Calculated properties

crystal & symmetry & system & theory & remark & result & experimental value \\
\hline
Lu2ScAlO6 & C2/m & neutral Lu-on-Al antisite, 40-atom cell & HSE03 & - & computed width of the largest electronic gap close to EF 4.997 eV; computed highest occupied to lowest unoccupied eigenvalue gap 4.997 eV & - \\
monoclinic Pb4NaCs3 & P21/m & point defect Sb(Pb) (5-fold site), 1 of 16 replaced & HSE06 hybrid DFT & - & computed width of the largest electronic gap close to EF 0.224 eV; computed highest occupied to lowest unoccupied eigenvalue gap 0.000 eV & - \\
orthorhombic NiScNO & Pmmm & neutral point defect V(O), 32-atom supercell & HSE06 hybrid DFT & - & computed width of the largest electronic gap close to EF 2.062 eV; computed highest occupied to lowest unoccupied eigenvalue gap 2.062 eV; total spin moment ms of the cell 0.000 μB; largest atomic spin magnetic moment 1.660 μB & - \\
CuInTe2 & I-42d & Ti substituting for In, 1 in 10 & HSE06 hybrid DFT & - & computed width of the largest electronic gap close to EF 1.250 eV; computed highest occupied to lowest unoccupied eigenvalue gap 1.250 eV; total spin moment ms of the cell 1 μB; largest atomic spin magnetic moment 0.973 μB & undoped CuInTe2 (I-42d): band gap = 0.95 eV \\
Mg3HgS4 & Pmn21 & - & HSE06 hybrid DFT & - & computed width of the largest electronic gap close to EF 3.241 eV; computed highest occupied to lowest unoccupied eigenvalue gap 3.241 eV & - \\
orthorhombic K3HWOS4 & Pmn21 & point defect Ta(W), 1 of 4 replaced & HSE06 hybrid DFT & - & computed width of the largest electronic gap close to EF 2.762 eV; computed highest occupied to lowest unoccupied eigenvalue gap 0.645 eV; total spin moment ms of the cell 1 μB; largest atomic spin magnetic moment 0.225 μB & - \\
monoclinic PbMgBr4 & P2/m & - & DD-r²SCANH & - & computed width of the largest electronic gap close to EF 4.723 eV; computed highest occupied to lowest unoccupied eigenvalue gap 4.723 eV & - \\
trigonal ZnHg2Mg3Te6 & P3m1 & - & PBE0 & - & computed width of the largest electronic gap close to EF 1.683 eV; computed highest occupied to lowest unoccupied eigenvalue gap 1.683 eV & - \\
Y2GeO5 & C2/c & As substituting for Ge, 1 in 4 & DD-RSH-CAM & doubtful & computed width of the largest electronic gap close to EF 3.850 eV & - \\
orthorhombic HgCd3S3Se & Amm2 & - & r²SCAN0 & - & computed width of the largest electronic gap close to EF 2.282 eV; computed highest occupied to lowest unoccupied eigenvalue gap 2.282 eV & - \\
orthorhombic Mg2PN3 & Cmc21 & point defect Ni(P), 1 of 6 replaced & HISS & - & computed width of the largest electronic gap close to EF 3.080 eV; computed highest occupied to lowest unoccupied eigenvalue gap 1.772 eV; total spin moment ms of the cell 1 μB; largest atomic spin magnetic moment 0.813 μB & undoped Mg2PN3 (Cmc21): band gap = 5.0 eV (powder, diffuse reflectance) \\
cubic lanthanum zirconate & Fd-3m & point defect Eu(La), 1 of 8 replaced & HSE06 hybrid DFT & doubtful & computed width of the largest electronic gap close to EF 3.160 eV & - \\
gallium phosphide & - & point defect Na(Ga), dopant: Na, 12.5% & HSE06 hybrid DFT & - & computed width of the largest electronic gap close to EF 1.797 eV; computed highest occupied to lowest unoccupied eigenvalue gap 1.797 eV & undoped GaP (zincblende, F-43m): band gap = 2.27 eV (300 K, indirect) \\
triclinic PdSe6Br2 & P-1 & - & DD-r²SCANH & - & computed width of the largest electronic gap close to EF 1.732 eV; computed highest occupied to lowest unoccupied eigenvalue gap 1.732 eV & - \\
orthorhombic SnCuYS3 & Ama2 & point defect Cd(Cu), 1 of 6 replaced & HSE06 hybrid DFT & - & computed width of the largest electronic gap close to EF 2.093 eV; computed highest occupied to lowest unoccupied eigenvalue gap 0.000 eV & - \\
Rb4CdZnSn2 & C2/m & In substituting for Cd, 25% In & HSE06 hybrid DFT & - & computed width of the largest electronic gap close to EF 0.404 eV; computed highest occupied to lowest unoccupied eigenvalue gap 0.000 eV & - \\